Computed values

Within r2SCAN, a Ni3Te2Se4(100) slab in C2/m, monoclinic (Te-terminated, with Ni beneath) is found to have a surface energy σ of 0.30 J/m².
In experiments on YN (Fm-3m), the volume is 14.65 Å³/atom (diffraction). rock salt YN in Fm-3m, cubic was studied in r2SCAN, where its cell volume per atom equals 14.7 Å³/atom.
C on O's site in Al4CO4 in Cmc21 (site 4a at 0 0.2 0.84, in the growth that favours it most) was studied in r2SCAN with HSE06 band edges, where its E_f(q = +4, EF = E_VBM) equals -0.49 eV, its E_f(q = +3, EF = E_VBM) equals -0.02 eV, its E_f(q = +1, EF = E_VBM) equals 2.16 eV, its E_f(q = 0, EF = E_VBM) equals 4.08 eV, its E_f(q = -1, EF = E_VBM) equals 6.44 eV and its E_f(q = -2, EF = E_VBM) equals 11.01 eV.
Within r2SCAN, a V3Te(111) slab in Pm-3n, cubic (terminated by a half-occupied layer of V, with Te beneath) is found to have a direction-averaged surface stress (tensile positive) of 2.1 N/m.
Within r2SCAN with HSE06 band edges, a Tm substitutional on Cu in monoclinic Cu2HfTe2S in C2/m, #12 (most favourable growth environment for this defect, position 4i, (x, y, z) = (0.05, 0, 0.14)) is found to have an E_f(q = +2, EF = E_VBM) of 1.80 eV, an E_f(q = +1, EF = E_VBM) of 2.09 eV and an E_f(q = 0, EF = E_VBM) of 2.47 eV.
Within HSE06, a Cu2GaAlTe4(103) slab in I-42m, tetragonal (terminated by a half-occupied layer of Cu, with Te and Ga beneath, from the bulk band edges) is found to have a conduction band minimum below the vacuum level of 3.99 eV.
Within r2SCAN with HSE06 band edges, the Zn vacancy (V_Zn) in ordered Mg0.2Zn0.8S in P3m1, trigonal (1b site (1/3, 2/3, 0.7), under the growth conditions most favorable for the defect) is found to have a formation energy (EF = Eg/2) of 1.19 eV.
Within r2SCAN with HSE06 band edges, Mo substituting for Tc (Mo_Tc) in scheelite-type KTcO4 (in the growth limit that most favours this defect) (remark: further charges may be stable) is found to have a formation energy (EF = Eg/2) of 1.54 eV.
Within r2SCAN+rVV10 with HSE06 band edges, W on Ta's site in Ag3TaS4 in P-43m (in the growth that favours it most) is found to have a formation energy (EF = Eg/2) of 1.83 eV.
The Ag vacancy (V_Ag) in AgCu2SbS4 in I-42m, tetragonal (in the growth limit that most favours this defect) was studied in r2SCAN with HSE06 band edges (remark: further charges may be stable), where its E_f(q = -1, EF = E_VBM) equals 0.76 eV.
Within HSE06, the S vacancy (V_S) in Ag2CdSiSe2S2 in C2, monoclinic is found to have a trap level Et − Ev (+2/0) of 0.44 eV, a trap depth Ec − Et (+2/0) of 1.28 eV, a trap level Et − Ev (0/-1) of 1.56 eV and a trap depth Ec − Et (0/-1) of 0.15 eV.
O on P's site in Zn2Ge2As3P in C2 (in the growth that favours it most) was studied in r2SCAN with HSE06 band edges, where its E_f(q = +1, EF = E_VBM) equals 1.72 eV, its E_f(q = 0, EF = E_VBM) equals 2.00 eV, its E_f(q = -1, EF = E_VBM) equals 2.57 eV, its E_f(q = -2, EF = E_VBM) equals 4.27 eV and its E_f(q = -3, EF = E_VBM) equals 5.80 eV.
Cl on O's site in LuNbO4 in P2/c (site 4g at 0.25 0.07 0.59) was studied in HSE06 (remark: further charges may be stable), where its trap level Et − Ev (+1/0) equals 3.88 eV and its trap depth Ec − Et (+1/0) equals 1.09 eV.
Within r2SCAN+U, a MnSnF6(10-14) slab in R-3, rhombohedral (F-terminated, with F beneath) is found to have a surface energy σ of 0.69 J/m².
a Sc2Mo3O12(010) slab in Pbcn, orthorhombic (terminated by 4 O, with Mo and 2 Mo beneath, from the bulk band edges) was studied in r2SCAN, where its VBM depth below vacuum equals 9.81 eV.
Mg on Sc's site in ScGa3N4 in Cm was studied in r2SCAN with HSE06 band edges (remark: further charges may be stable), where its trap level Et − Ev (0/-1) equals 0.77 eV and its trap depth Ec − Et (0/-1) equals 2.61 eV.